Compound  Symmetry  System  experimental value  Method  Remark  Result
cubic OsCaSrH6  F-43m  -  -  HSE06@PBE  -  theoretical smallest valence-to-conduction band gap at the same k-point 3.845 eV
RuB2  Pmmn  (100) surface, 5.7 Å film  -  GGA-PBEsol  -  work function Φ 5.14 eV
hexagonal Sn2CuAu  P-6m2  (11-20) surface, d_slab = 4.2 Å  -  GGA-PBEsol  -  work function Φ 4.42 eV
rhombohedral Al3Co3Ti2  R3m  -  -  GGA-PBEsol  -  length of lattice vector a 2.753 angstrom; c 50.66 angstrom; density 5.297 g/cc; nearest-neighbor distance averaged over all atoms 2.568 angstrom; shortest nearest-neighbor distance 2.421 angstrom
orthorhombic CoTiSi  Pnma  (1 0 0) surface, d_slab = 12.1 Å  -  LDA  -  DOS near EF (about ±0.2 eV) 0.920 states/eV per atom
cubic Co (cobalt)  Fm-3m  -  Co (cubic close-packed (fcc), nanocrystalline, Fm-3m): ordered moment 1.8 μB (film, 21.6 nm, for Co, 300 K, SQUID magnetometry)  GGA-PBE  -  DOS near EF (about ±0.4 eV) 1.132 states/eV per atom; spin polarization around the Fermi energy -68.58 %; largest single-site spin moment (m_max) 1.717 μ_B
CuPt-ordered In2PAs  R3m  (11-20) surface, d_slab = 8.4 Å  -  PBE+D4  -  ionisation energy 5.04 eV
Pt3Se4Te2  C2/m  (010) surface, 7.7 Å film  -  r2SCAN+rVV10  -  work function Φ 5.00 eV
rhombohedral W2S3Se  R3m  F at the S position (site 1 of 3), 1/12 substitution  -  PBE+D3(BJ)  doubtful  total spin magnetic moment of the cell 0.129 μ_B; largest single-site spin moment (m_max) 0.029 μ_B
tetragonal Ga2Cu2SeS3  I4/mmm  -  -  SevenNet-0 (machine-learned potential)  -  highest Gamma-point phonon wavenumber of the calculated cell 198.1 cm-1
tetragonal Zr4CP4  I4/mmm  (1 0 0) surface, d_slab = 9.2 Å  -  GGA-PBEsol  -  work function Φ 4.44 eV
rhombohedral Tl3AsSe3 (thallium arsenic selenide)  R3m  neutral As-on-Tl antisite defect, 28 atoms per supercell  -  PBE0  -  theoretical energy gap between occupied and unoccupied states 1.333 eV
orthorhombic Fe2MoB4  Immm  (0 0 1) surface, d_slab = 6.3 Å  -  GGA-PBEsol  -  surface energy per unit area 2.78 J/m2
ReAg2Cl6  R-3  sheet, 1 layer  -  rev-vdW-DF2  -  energy of cleavage 0.25 J/m2
rhombohedral SnGeSi3  R3m  -  -  GGA-PBE  -  DOS near EF (about ±0.4 eV) 0.057 states/eV per atom
face-centered cubic gold  -  -  shear modulus 28.5 GPa (polycrystal, hard drawn), Young's modulus 77 GPa (293 K), C11 192.3 GPa (single crystal, 300 K, adiabatic), C12 157 GPa (fcc), C44 42 GPa (cubic, single crystal, 296.5 K)  EAM (force field)  -  shear modulus (VRH average) 27.53 GPa; VRH-averaged elastic modulus E 78.30 GPa; C11 186.5 GPa; C12 157.5 GPa; C44 42.21 GPa; highest Gamma-point phonon wavenumber of the calculated cell 121.1 cm-1
δ-MoN  P63mc  -  -  r²SCAN  -  DOS near EF (about ±0.4 eV) 0.357 states/eV per atom
orthorhombic Ga2In3P4As  Imm2  (0 1 0) surface, d_slab = 4.1 Å  -  r²SCAN  doubtful: it includes the strain energy of another functional's geometry  surface energy per unit area 0.59 J/m2
monoclinic NaSbO2 (sodium antimonite)  C2/c  (0 0 1) surface, d_slab = 8.7 Å  -  LDA  -  ionisation energy 4.80 eV
3R-niobium diselenide  -  isolated sheet, 4 monolayers  -  rev-vdW-DF2  -  energy of cleavage 0.43 J/m2
B4PN3  P-43m  -  -  GFN1-xTB (tight binding)  -  directionally averaged hole effective mass (harmonic mean) 0.557 mₑ; shear modulus (VRH average) 240.7 GPa; VRH-averaged elastic modulus E 566.7 GPa; highest Gamma-point phonon wavenumber of the calculated cell 1081 cm-1; mixing enthalpy with respect to F-43m BN and F-43m BP 416.8 meV per atom; Hill-averaged Poisson ratio 0.177
TiIrO4  P-421m  neutral O vacancy (next to 1 Ir and 2 Ti), 24-atom cell  -  r²SCAN  -  DOS near EF (about ±0.4 eV) 0.310 states/eV per atom
monoclinic HfSSe  P21/m  isolated sheet, 3 monolayers  -  rev-vdW-DF2  -  EA 5.25 eV
orthorhombic W2NbHfO8  Pmmm  -  -  r²SCAN  -  DOS near EF (about ±0.4 eV) 0.482 states/eV per atom
L10 NiCu  -  -  -  r²SCAN  doubtful  net magnetization 0.18 μ_B/atom
monoclinic YTaO4 (yttrium tantalate)  C2/m  -  YTaO4 (phase not stated): optical gap 5.0 eV (luminescence excitation spectrum)  GGA-PBE  -  theoretical widest gap in the density of states around EF 3.765 eV; theoretical energy gap between occupied and unoccupied states 3.765 eV
Pd  Fm-3m  -  a = 3.89 Å (native mineral), density 12.02 g/cm³ (cubic, 293 K)  GGA-PBEsol  -  length of lattice vector a 3.880 angstrom; density 12.10 g/cc; nearest-neighbor distance averaged over all atoms 2.744 angstrom; mean bond length at the Pd site for 12-fold coordination 2.744 angstrom
rhombohedral WSiC2  R3m  -  -  PET-OMAD-S (machine-learned potential)  -  lowest q = 0 optical phonon frequency ν_opt (minus sign if imaginary) 130.1 cm-1
InGaP2  P3m1  -  Ga0.5In0.5P (alloy, F-43m): band gap 1.9 eV (298 K, direct, disordered, lattice-matched to GaAs, spectroscopic ellipsometry)  HSE06@PBE  -  theoretical bandgap 1.41 eV
TiNbN2  I41/amd  (001) surface, 6.5 Å film  -  GGA-PBE  -  DOS near EF (about ±0.2 eV) 0.565 states/eV per atom
monoclinic PtCoGeSi  P21  (1 0 0) surface, d_slab = 4.8 Å  -  GGA-PBE  -  theoretical bandgap 0.00 eV
monoclinic PdPtSi  C2/m  (1 0 0) surface, d_slab = 6.5 Å  -  optB88-vdW  -  DOS near EF (about ±0.2 eV) 0.271 states/eV per atom